DFT results

Compound, Symmetry, System, Method, Remark, Result, experimental value
AgCrO2, R-3m, on the lattice of NaCrO2, r2SCAN, without LO-TO splitting, highest phonon wavenumber at q = 0 (without LO–TO splitting) 607 1/cm, -
tetragonal ScNbO4, No. 115, same cell size and shape as YNbO4, r2SCAN, -, calculated bandgap 2.28 eV, "unstrained ScNbO4 (monoclinic wolframite-type, P2/c): band gap 4.8 eV (powder, UV-vis diffuse reflectance)"
WSiC2, P3m1, -, PW91, -, D(E) averaged from about 0.4 eV below to about 0.4 eV above EF 0.409 states/eV per atom, -
ZnFeC2O6, R-3, -, PBE, -, average volume per atom 9.9 Å^3/atom, -
monoclinic Dy4Ni2InGe4, No. 12, -, PBE, -, average volume per atom 20.0 Å^3/atom, "volume 19.69 Å³/atom (293 K, diffraction)"
hexagonal SiC, No. 194, -, r2SCAN, doubtful: it includes the strain energy of another functional's geometry, energy relative to the Imm2 phase 166.5 meV/atom, -
trigonal HfSi3C4, No. 156, -, PBE, -, density ρ 5.420 g/cm^3; average nearest-neighbor distance 1.936 Å; length of lattice vector a 3.200 Å; lattice constant c 10.73 Å; ⟨d⟩ from the Hf site to its 4 NNs 2.125 Å, -
trigonal W2Re2SSe7, No. 156, same cell size and shape as W2Sn2SSe7, rev-vdW-DF2, -, average nearest-neighbor distance 2.549 Å; ⟨d⟩ from the Re site to its 6 NNs 2.517 Å, -
orthorhombic InGaAl4P6, No. 21, uniaxially strained by -0.75% along [010], PBEsol, -, maximum distance from In to its first-shell neighbors 2.513 Å; average transverse strain 0.255 %, -
hexagonal NbSnS2, No. 194, under 4.5 GPa, r2SCAN, -, D(E) averaged from about 0.2 eV below to about 0.2 eV above EF 0.298 states/eV per atom, -
HfZrO4, Pmmn, "+1% uniaxial strain along [100], other dimensions held", LDA, -, CBM effective mass 0.83 m₀, -
monoclinic RuNiGeSi, No. 4, uniaxially strained by -0.5% along [010], PET-OMat-S (machine-learned potential), -, average volume per atom 13.0 Å^3/atom, -
In2TeSe, Cm, "-3.6% biaxial strain in the (001) plane, other dimensions held", PBE+D3(BJ), -, average in-plane stress (σxx + σyy)/2 (tensile > 0) -3.131 GPa, -
trigonal ZrMoN2, No. 164, -, r2SCAN, -, D(E) averaged from about 0.2 eV below to about 0.2 eV above EF 0.275 states/eV per atom; average vF 3.844 10⁵ m/s, -
monoclinic NiCu4, No. 12, biaxially strained by -3% in the (001) plane, EAM (force field), -, total energy per atom referenced to zero strain 14.76 meV/atom; average in-plane stress (σxx + σyy)/2 (tensile > 0) -7.129 GPa, -
rhombohedral Fe7O8, No. 166, uniaxially strained by -1.5% along [0001], LDA, -, D(E) averaged from about 0.4 eV below to about 0.4 eV above EF 0.908 states/eV per atom; degree of spin polarisation around EF -7.16 %; maximum spin magnetic moment on a single atom 3.387 Bohr magnetons, -
Ta3NbC4, I4/mmm, "-2.25% uniaxial strain along [100], other dimensions held", PBEsol, -, average nearest-neighbor distance 2.170 Å; shortest Nb–neighbor distance in the first coordination shell 2.170 Å; maximum distance from Nb to its first-shell neighbors 2.235 Å, -
orthorhombic In6P5As, No. 21, biaxially strained by +1% in the (001) plane, GFN1-xTB (tight binding), -, total energy per atom referenced to zero strain 1.152 meV/atom; average in-plane stress (σxx + σyy)/2 (tensile > 0) 0.698 GPa, -
high quartz (SiO2), -, -, CHGNet 0.3.0 (machine-learned potential), -, average volume per atom 14.1 Å^3/atom, volume 13.23 Å³/atom (diffraction)
In2GaAl3N6, P3m1, at 5 GPa, PBE, -, harmonic average of the effective mass of holes over crystal directions 0.686 m₀, -
Au2In3Sb, R3m, -, SCAN, -, D(E) averaged from about 0.2 eV below to about 0.2 eV above EF 0.328 states/eV per atom, -
LiNbO3-type MgTiO3, -, -, rigid-ion Morse (force field), without LO-TO splitting, highest phonon wavenumber at q = 0 (without LO–TO splitting) 822 1/cm, "MgTiO3 (R-3): highest zone-centre phonon 714 cm⁻¹ (powder, 293 K, Raman spectroscopy)"
trigonal GaBP2, No. 156, -, PET-OMat-S (machine-learned potential), -, softest optical mode frequency at q = 0 (negative if unstable) 124.8 1/cm, -
In5GaSe6, -, 2D sheet, PBEsol, doubtful, ionisation energy 5.90 eV, -